DFT results

Within r2SCAN50+SOC, Cu<sub>2</sub>HgSiS<sub>4</sub> [I-42m, No. 121] is found to have a computed band gap of 4.21 eV.
Within HSE06, GaIn<sub>2</sub>SbTe<sub>6</sub> [Pm, No. 6] is found to have a computed band gap of 0.00 eV.
cubic BaFeO3 [Pm-3m] (-1.2% biaxial strain in the (111) plane) was studied in LAK, where its computed band gap equals 0.00 eV.
Within vdW-DF-C09, InGaN2 [R-3m] (at 1.5 GPa) is found to have a computed band gap of 0.33 eV. Measurements on In0.5Ga0.5N (alloy, wurtzite, P63mc) find a band gap of 1.75 eV (film, 295 K, optical absorption).
Within LC-ωPBE, Sc2O2Se [P-3m1] (-3% uniaxial strain along [0001]) is found to have a computed band gap of 7.37 eV.
ScYN2 [P4/nmm] was studied in B1WC, where its computed band gap equals 1.04 eV.
Within r2SCAN, Au2CuPd2Sn [R3m] (on the lattice of Au2CuIn2Sn) is found to have a computed band gap of 0.00 eV.
Within LDA (VWN), ZrRu<sub>3</sub>Si<sub>2</sub> [P6/mmm, No. 191] is found to have a computed band gap of 0.00 eV.
ZnLaRu<sub>2</sub>Ge<sub>2</sub> [P4mm, No. 99] (keeping the MgLaRu<sub>2</sub>Ge<sub>2</sub> lattice) was studied in PBEsol, where its computed band gap equals 0.00 eV.
Ba<sub>3</sub>HfZr<sub>2</sub>O<sub>9</sub> [P-3m1, No. 164] (shear strain of +1.12% between the [0001] and [11-20] directions) was studied in SCAN0, where its computed band gap equals 5.91 eV.
Within HISS, Hf<sub>2</sub>ZnGa [Amm2, No. 38] is found to have a computed band gap of 0.00 eV.
Within rMGGAC, antifluorite Ca<sub>2</sub>Si (+4.5% [001] uniaxial strain) is found to have a computed band gap of 0.69 eV. In experiments on unstrained Ca2Si (Pnma), the band gap is 0.9 eV (298 K).
TaIr<sub>4</sub>Al<sub>5</sub> [P4/mmm, No. 123] was studied in r2SCAN, where its computed band gap equals 0.00 eV.
Within PBE0-1/3, Li4AgCl5 [R3m] is found to have a computed band gap of 5.69 eV.
Mg3La [Pm-3m] was studied in HSEsol, where its computed band gap equals 0.00 eV. Measurements on Mg3La (Fm-3m) find a band gap of 0 eV (a metal, no gap).
CsRbS [P4<sub>2</sub>/mmc, No. 131] was studied in AM05, where its computed band gap equals 1.98 eV.